Crystal; Symmetry; System; Functional; Remark; Result; lab value
Y2AgAl8; P4/mmm; neutral Y vacancy, 33-atom supercell; r2SCAN meta-GGA; -; DOS near EF (about ±0.4 eV) 0.306 states/eV per atom; -
InGa4P5; R3m; -; PET-OMat-S (machine-learned potential); without LO-TO splitting; highest optical phonon frequency at Γ 372 cm⁻¹; -
Ba2LaTaO6; R-3; Mn incorporated on the Ta sublattice, sublattice concentration 1/4; r2SCAN+rVV10; doubtful: the moment doesn't fit the electron count, so bands are partly filled on this k-mesh; "net spin magnetisation per cell 3.874 Bohr magnetons; maximum spin magnetic moment on a single atom 2.607 Bohr magnetons"; -
Sr3Pd8Au; C2/m; neutral Pd-on-Sr antisite (16-fold site), 36-atom cell; r2SCAN meta-GGA; -; DOS near EF (about ±0.4 eV) 0.711 states/eV per atom; -
ScNiAl4; P21/m; -; DFT-LDA; doubtful: it includes the strain energy of another functional's geometry; enthalpy of formation -0.54 eV per atom; -
CoCu5Sn6; R-3; -; r2SCAN meta-GGA; -; calculated band-gap energy 0.00 eV; -
BaPdSbO6; P312; -; MACE-MPA-0 (machine-learned potential); -; "arithmetic mean of the Voigt and Reuss shear moduli 30.47 GPa; VRH-averaged elastic modulus E 81.17 GPa; elastic modulus C11 154.2 GPa; elastic modulus C12 80.27 GPa; elastic modulus C13 48.10 GPa; elastic modulus C33 97.16 GPa"; -
GaAlO3; Cm; Hg incorporated on the Ga sublattice (site 2 of 3), sublattice concentration 1/9; DFT-LDA; -; "net spin magnetisation per cell 1 Bohr magnetons; maximum spin magnetic moment on a single atom 0.215 Bohr magnetons"; -
YbCd; Pm-3m; -; DFT (PBEsol); -; DOS near EF (about ±0.4 eV) 5.593 states/eV per atom; -
Ta2Nb2MoP5; P-6m2; Hf incorporated on the Ta sublattice, sublattice concentration 1/6; r2SCAN meta-GGA; -; substitution energy -0.47 eV; -
Mg2MnCoNi4N2; I4/mmm; -; DFT-LDA; not the ground state; "DOS near EF (about ±0.4 eV) 0.792 states/eV per atom; DOS spin polarization near EF -13.00 %"; -
Fe3Ge; Pm-3m; -; r2SCAN+rVV10; -; "DOS near EF (about ±0.4 eV) 0.453 states/eV per atom; DOS spin polarization near EF -3.55 %; maximum spin magnetic moment on a single atom 2.726 Bohr magnetons"; ordered moment 2.2 μB (for Fe, magnetization and Mossbauer spectroscopy)
TaSiP; P4/nmm; (100) surface, 10.2 Å thin film; HSE06 hybrid DFT; -; work function 4.60 eV; -
CaPd2Sb; Pnma; Zr substituting for Ca, 1 in 8; HSE06 hybrid DFT; -; DOS near EF (about ±0.4 eV) 0.232 states/eV per atom; -
tetragonal barium metatitanate; P4mm; Sr incorporated on the Ba sublattice, sublattice concentration 1/8; AM05; doubtful: it includes the strain energy of another functional's geometry; substitution energy -0.08 eV; -
Sc3InS; Pm-3m; neutral In-on-S antisite, 40-atom cell; r2SCAN+D3(BJ)-ATM; -; DOS near EF (about ±0.4 eV) 0.521 states/eV per atom; -
Mg3ZnO4; C2/c; In incorporated on the Mg sublattice (site 2 of 2), sublattice concentration 1/12; r2SCAN meta-GGA; -; "a-axis length 10.48 Å; lattice parameter b 6.058 Å; c-axis lattice parameter 5.253 Å; average distance from the impurity site to the 6 nearest atoms 2.223 Å; volumetric strain based on volume per atom 4.483 %"; -
Co2Pt6Cu5Ni3; C2; -; EAM (force field); -; V/N 12.2 A^3/atom; -
InGa3N4; P-4m2; neutral In vacancy, vs. pure elements, 32 atoms/cell; DFT (PBEsol); -; formation enthalpy 5.87 eV; -
TiAuAl; -; (11-20) film, about 9 Å thick, with In for the outermost Al; r2SCAN meta-GGA; -; work function 4.52 eV; -
ScIrGa; Pnma; (100) surface, 12.6 Å film; HSE06 hybrid DFT; -; calculated band-gap energy 0.00 eV; -
Y3Ir; Pnma; (010) surface, 13.8 Å film; r2SCAN meta-GGA; -; DOS near EF (about ±0.2 eV) 1.152 states/eV per atom; -
Ni3AgAl4; R3m; (11-20) surface, 4.1 Å thin film; EAM (force field); doubtful: the cells may differ in a second way, such as a distortion that only some of them made, so their differences needn't come from the stated change; surface energy 1.33 J m-2; -
FeCoPtNi; I-4m2; (100) surface, 7.3 Å film; HISS; doubtful: the cells may be in different spin or electronic states, so their differences needn't come from the stated change; "DOS near EF (about ±0.2 eV) 0.272 states/eV per atom; DOS spin polarization near EF -17.41 %"; -
CoVO4; C2/m; -; HSE06 hybrid DFT; -; calculated band-gap energy 3.43 eV; -
Cu6GaO8; I4/mmm; -; r2SCAN meta-GGA; -; "a-axis length 6.361 Å; c-axis lattice parameter 8.993 Å"; -
CaPb2Te3; Immm; (010) surface, 12.8 Å film; vdW-DF3-opt1; -; calculated band-gap energy 1.33 eV; -
Mg3Pd12Al; P4/mmm; neutral Pd vacancy (site 2 of 5), vs. pure elements, 32 atoms/cell; r2SCAN+SOC; doubtful: it includes the strain energy of another functional's geometry; formation enthalpy 1.04 eV; -
orthorhombic copper germanium selenide; Imm2; Bi incorporated on the Se sublattice (next to 3 Cu and 1 Ge), sublattice concentration 1/15; DFT (PBEsol); doubtful: it relaxed to a cell whose proportions differ from the given one's by over 8%; substitution energy 1.57 eV; -
Ti4FeRh; P4/mmm; (110) surface, 6.4 Å film; r2SCAN meta-GGA; -; work function 4.14 eV; -
LaZrNi8B2; P6/mmm; neutral B vacancy, 36-atom cell, from the pure elements; DFT (PBEsol); -; formation enthalpy 1.17 eV; -
Hf3C; P6322; -; rMS-RPBEl; -; V/N 18.0 A^3/atom; -